strontium iron niobate (Sr<sub>2</sub>FeNbO<sub>6</sub>) (P4/mmm) was studied in MACE-MPA-0 (machine-learned potential), where its atomic volume equals 13.2 A^3/atom.

Mg<sub>2</sub>CdZnO<sub>4</sub> (P4/mmm) (at 12 GPa) was studied in PBEsol, where its atomic volume equals 10.0 A^3/atom.

Hf2ZrTiO8 (Cm) was studied in PET-OMat-S (machine-learned potential), where its atomic volume equals 13.7 A^3/atom.

WMoN2 (P-6m2) was studied in PET-OMAD-S (machine-learned potential), where its atomic volume equals 9.9 A^3/atom.

As4SeO (Pc) was studied in r2SCAN+D3(BJ), where its atomic volume equals 20.3 A^3/atom.

Within r2SCAN, cubic cadmium sulfide (F-43m) is found to have an atomic volume of 25.5 A^3/atom. In experiments on it, the volume is 24.81 Å³/atom (diffraction).

Within LDA, CdZnV<sub>2</sub>O<sub>7</sub> (C2) (+2.25% biaxial strain in the (001) plane) is found to have an atomic volume of 12.6 A^3/atom.

B20 cobalt monogermanide (P2<sub>1</sub>3) was studied in SevenNet-0 (machine-learned potential), where its atomic volume equals 12.6 A^3/atom.

Within rev-vdW-DF2, hexagonal-diamond germanium (+2.4% biaxial strain in the (0001) plane) is found to have an atomic volume of 24.9 A^3/atom. When unstrained Ge (Fd-3m) is measured, the volume is 22.64 Å³/atom (298 K, diffraction).

GeSi3C6 (R3m) (at 1 GPa) was studied in rev-vdW-DF2, where its atomic volume equals 10.1 A^3/atom.

Within optB88-vdW, FeCoPtNi (Pmmm) is found to have an atomic volume of 12.4 A^3/atom.

Within PBEsol, silicon carbide (SiC) (P3m1) is found to have an atomic volume of 10.3 A^3/atom. Experiment gives SiC (24-layer polytype, R3m) a volume of 10.37 Å³/atom (diffraction).

ordered Si<sub>0.5</sub>Ge<sub>0.5</sub> (Imm2) was studied in PBE+SOC, where its atomic volume equals 22.1 A^3/atom.

Within PET-MAD-S 1.6 (machine-learned potential), beta-lead dioxide is found to have an atomic volume of 14.2 A^3/atom. Experimentally, it has a volume of 13.87 Å³/atom (diffraction).

PbZnO<sub>2</sub> (P4mm) was studied in LDA, where its atomic volume equals 15.6 A^3/atom.

Within PBE+D3(BJ), ordered CdSe<sub>0.5</sub>Te<sub>0.5</sub> (P-4m2) (-2.4% biaxial strain in the (001) plane) is found to have an atomic volume of 30.8 A^3/atom.